## tetragonal Ba2CaWO6 (No. 87)
HSE06@PBE results
theoretical energy gap: 4.73 eV
lab value: optical gap = 3.6 eV (at room temperature, from the onset of optical absorption)

## rhombohedral Hf2Zr2SnO10 (No. 166)
MACE-MPA-0 (machine-learned potential) results
mean atomic volume: 11.2 Å3/atom

## trigonal Sn3Si (No. 156), -0.75% uniaxial deformation along [0001]
LDA results
DOS near E_F (about ±0.2 eV): 0.101 states/eV per atom

## trigonal GeC4Si3 (No. 156), at a pressure of 10 GPa
HSE06@PBE results
theoretical energy gap: 2.03 eV

## orthorhombic HfTiSi4 (No. 38)
LDA (VWN) results
DOS near E_F (about ±0.2 eV): 0.240 states/eV per atom

## rock-salt InTe
LDA results
DOS near E_F (about ±0.2 eV): 0.462 states/eV per atom
Fermi velocity averaged over the Fermi surface: 10.08 10⁵ m/s

## monoclinic ZrNbRu2Si2 (No. 6), -2% uniaxial deformation along [100]
PET-MAD-S 1.6 (machine-learned potential) results
mean atomic volume: 15.1 Å3/atom

## rhombohedral ScSb3STe5 (No. 160)
MACE-MPA-0+D3(BJ) (machine-learned potential) results
G_VRH: 19.73 GPa
Hill-averaged Young's modulus: 50.06 GPa
c11: 66.43 GPa
c12: 18.70 GPa
c13: 24.80 GPa
c33: 54.91 GPa

## rhombohedral SnSi4C5 (No. 160)
GFN1-xTB (tight binding) results
hole effective mass (harmonic mean over directions): 1.028 m_e

## monoclinic Hf6ZrN7 (No. 12), under biaxial strain of +0.8% in the (001) plane
r2SCAN results
mean atomic volume: 11.7 Å3/atom

## cubic NbMn2Al (No. 225)
PW91 results
DOS near E_F (about ±0.2 eV): 0.765 states/eV per atom
Fermi velocity averaged over the Fermi surface: 2.274 10⁵ m/s
spin polarization ratio near the Fermi energy: -96.60 %
maximum atom-resolved spin moment: 1.167 μ_B

## orthorhombic VRe3P4 (No. 25)
PBEsol results
remark: doubtful: it includes the strain energy of another functional's geometry
formation enthalpy: -0.43 eV/atom